VWB4 in P-6m2
functional: PET-OMat-S (machine-learned potential)
ΔEf: -0.47 eV per atom

CrCoAs2 in Pmc21
functional: MACE-MPA-0 (machine-learned potential)
ΔEf: -0.21 eV per atom

GaN (gallium nitride)
functional: PET-MAD-S 1.6+D3(BJ) (machine-learned potential)
ΔEf: -0.73 eV per atom
measured: formation enthalpy = -100 kJ/mol

DyMnGe3 in P63/mmc
functional: PBE
ΔEf: -0.35 eV per atom

ZrFe2C (zirconium iron carbide) in Fm-3m
functional: MACE-MPA-0 (machine-learned potential)
ΔEf: 0.84 eV per atom

SbInSe2Te in R3m
functional: LDA
ΔEf: -0.28 eV per atom

Ga2Ir in P4/mmm
functional: LDA
ΔEf: -0.25 eV per atom

BiIn3O6 in R3
functional: LDA
ΔEf: -1.86 eV per atom